Simulation summary

| Formula | Space group | System | Method | Ionization potential [eV] | observed |
|---|---|---|---|---|---|
| molybdenum sulfide selenide (MoSeS) | C2/m | freestanding sheet, 1 layer | optB86b-vdW | 5.71 | - |
| InGa2AsSb2 | P3m1 | (11-20) facet, 6.5 Å film | PBE+D4 | 4.58 | - |
| sodium scandium zinc nitride (NaScZn4N4) | P2/m | (100) facet, 5.8 Å film | r²SCAN+D3(BJ) | 3.68 | - |
| aluminum yttrium oxide (AlYO3) | P3m1 | (11-20) facet, 9.9 Å film | PBE | 5.89 | - |
| ordered Ge0.5Si0.5O2 | P-42_1m | (100) facet, 8.6 Å film | PBEsol | 8.45 | - |
| Cu2GaBSe4 | I-4 | (100) facet, 10.8 Å film | PBEsol | 5.31 | - |
| wurtzite cadmium sulfide | - | (11-20) facet, 8.3 Å film | PBE+D3 | 6.05 | CdS (P63mc): ionisation energy = 7.26 eV (photoemission) |
| ordered Sc0.5In0.5N | - | (110)-oriented film, about 9 Å thick ({100} on the underlying cubic axes) | PBE | 3.80 | - |
| GeBi2Te4 | R-3m | freestanding sheet, 2 layers | rev-vdW-DF2 | 5.04 | - |
| ordered Na1.5Li1.5Sb | P3m1 | (11-20) facet, 7.6 Å film | PBE | 3.35 | - |
| hafnium zirconium sulfide (HfZr2S6) | P-3m1 | (11-20) facet, 7.0 Å film | HSE06 | 6.34 | - |
| antimony trisulfide (Sb2S3) | R-3m | freestanding sheet, 2 layers | PBE+D3 | 5.94 | - |
| β-Ga2O3 | C2/m | (100) surface, 17.7 Å film | LDA | 7.31 | - |
| 4H-ZnS | P63mc | (11-20) surface, 7.7 Å film | RPBE | 6.20 | ZnS (phase not stated): ionisation energy = 7.5 eV |
| alpha-cesium perrhenate | - | (001) facet, 11.0 Å film | r2SCAN | 7.72 | - |
| gallium aluminum arsenide (GaAl2As3) | - | (010)-oriented film, about 12 Å thick ({110} on the underlying cubic axes) | PBE | 5.15 | - |
| lanthanum silver zinc arsenide (LaAgZnAs2) | P3m1 | (11-20) facet, 4.3 Å film | PBE+D3(BJ) | 3.85 | - |
| ordered In0.8Al0.2P | I-4 | (100) facet, 13.9 Å film | PBE | 4.38 | - |
| cubic diamond (carbon) | - | (111) facet, 8.2 Å film, hydrogen-capped | HSE06 | 4.31 | - |
| 2H-silicon carbide | P6_3mc | (10-10) facet, 10.6 Å film, hydrogen-capped | LDA | 5.13 | - |
| alpha-PbO2-type SnO2 | Pbcn | (001) surface, 13.1 Å film | PBEsol | 7.33 | SnO2 (rutile, P42/mnm): ionisation energy = 8.5 eV |
| ordered Mg0.5Cd0.5Te | R3m | (11-20) facet, 9.3 Å film | LDA | 5.78 | - |
| rutile titanium dioxide | - | (110) facet, 6.5 Å film | r2SCAN | 7.82 | ionisation energy = 8 eV ((110) face) |
| Ga3PAsSb | Imm2 | (100) facet, 10.1 Å film | r2SCAN | 4.84 | - |